double perovskite Ba2EuSbO6: calculated and measured properties

Volume
- calculated, RPBE: 16.33 Å³/atom
- calculated, PBE0: 15.29 Å³/atom
- calculated, LDA: 14.8 Å³/atom
- calculated, revPBE+D3: 15.55 Å³/atom
- calculated, r2SCAN+rVV10: 15.27 Å³/atom
- calculated, r2SCAN0: 15.15 Å³/atom
- calculated, r2SCAN: 15.43 Å³/atom
- calculated, PBEsol: 15.23 Å³/atom
- calculated, PBE: 15.85 Å³/atom
- calculated, HSE06+D3: 14.89 Å³/atom
- calculated, r2SCANh: 15.28 Å³/atom
- calculated, HSE06: 15.29 Å³/atom
- calculated, B3LYP: 15.78 Å³/atom
- calculated, HSEsol: 14.94 Å³/atom
- expt.: 15.29 Å³/atom (diffraction)